crystal	space group	case	method	volume [Å³ per atom]	measured
rhombohedral WPd2Cd	R-3m	-	DFT-PBEsol	15.7	-
triclinic ordered Cu2Sn0.5Ge0.5S3	P1	superlattice period 1 + 1	PET-OMat-S+D3(BJ) (machine-learned potential)	18.8	-
orthorhombic InGa2AsPSb	Pmn21	superlattice period 2 + 2	DFT-PBEsol	25.3	-
tetragonal stannic sulfide	I-42d	-	DFT-HSE06	29.7	-
orthorhombic TaSnS3Se	Pmc21	-	rev-vdW-DF2	22.8	-
Na2SrS2	P-3m1	-	SOGGA	24.0	-
tetragonal Co2PtPdCuSi	P-4m2	superlattice period 2 + 2	MACE-MPA-0 (machine-learned potential)	14.6	-
Mg2GeSiN4	I-4	-	optPBE-vdW	11.4	-
orthorhombic W2Co5Ir5	Pmma	superlattice period 2 + 2	SevenNet-0 (machine-learned potential)	13.4	-
tetragonal ordered ZnS0.5Se0.25Te0.25	I-4	-	DFT-r2SCAN	22.4	-
NbAs	I41md	-	DFT-PBEsol	17.1	volume 17.39 Å³/atom (diffraction)
hexagonal ScTiCuAl3	P-6m2	superlattice period 2 + 2	DFT-r2SCAN	16.4	-
hexagonal Ti2ON	P-62m	superlattice period 1 + 1	DFT-PBEsol	10.2	-
monoclinic PdPtNi2Ge2	P21/m	superlattice period 2 + 2	DFT-PBEsol	13.4	-
tetragonal ordered Ba0.5Sr0.5MgSi	P4mm	-	PET-OMAD-S (machine-learned potential)	26.3	-
monoclinic La2Ir2AlGa2	Cm	-	MACE-MPA-0 (machine-learned potential)	20.8	-
monoclinic ordered Hg0.5Cd0.5S	Cm	-	DFT-PBEsol	25.2	-
orthorhombic Y4CdAuZn2	Pmm2	superlattice period 1 + 1	DFT-r2SCAN	23.5	-
tetragonal Cr2Mn3Al	P4/mmm	-	MACE-MPA-0 (machine-learned potential)	11.8	-
orthorhombic NbNi2	Immm	-	DFT-r2SCAN	12.8	-
W2RuAg	P4/mmm	-	DFT-PBEsol	15.0	-
orthorhombic AgAu	Pmma	superlattice period 1 + 1	DFT-PBEsol	16.8	-
Ti2TaMoCu2	P21/m	2 + 2 superlattice	EAM (force field)	15.6	-
CuAgSc2S4	I-4	1 + 1 superlattice	MACE-MPA-0 (machine-learned potential)	23.0	-
orthorhombic NbVCr4	Pmma	superlattice period 2 + 2	DFT-PBEsol	12.8	-
monoclinic Mg2CoRhGa3	P2/m	superlattice period 2 + 2	DFT-r2SCAN	15.9	-
orthorhombic AgAuCu2Co2Sn2	Pmmm	superlattice period 2 + 2	DFT-r2SCAN	15.4	-
rhombohedral MoGeO2	R-3m	-	DFT-r2SCAN	11.8	-
tetragonal CaYS2	P4/mmm	-	optB88-vdW	21.8	-
hexagonal ordered Ba0.5Sr0.5AuSi	P-6m2	superlattice period 1 + 1	DFT-PBEsol	25.1	-
orthorhombic sodium metagermanate	Cmc21	-	DFT (LDA)	13.3	volume 13.83 Å³/atom (diffraction)
trigonal ordered In0.5Ga0.5P	P3m1	superlattice period 1 + 1	DFT-PBEsol	22.7	-